Computed values

compound & space group & method & result & expt. \\
\hline
Hf$_{2}$ZrTiO$_{8}$ & Cm, #8 & HSE06 & theoretical lowest direct bandgap 3.665 eV & - \\
TaWMo$_{2}$S$_{8}$ & Imm2, #44 & r2SCAN+rVV10 & near-Fermi-level density of states (DOS, window half-width ≈ 0.4 eV) 0.199 states/eV per atom & - \\
InGaNSb & Pmm2 & PBE & mass density 6.119 g/cc; mean nearest-neighbor separation 2.243 Å; lattice constant a 3.338 Å; lattice parameter b 4.274 Å; c-axis length 6.093 Å; mean distance d$_{avg}$ of the 4 nearest atoms from the N site 2.149 Å & - \\
NiAs-type MgTe & P63/mmc & SevenNet-0+D3(BJ) (machine-learned potential) & average volume per atom 25.8 Å³/atom & MgTe (P63mc): volume = 32.42 Å³/atom (diffraction) \\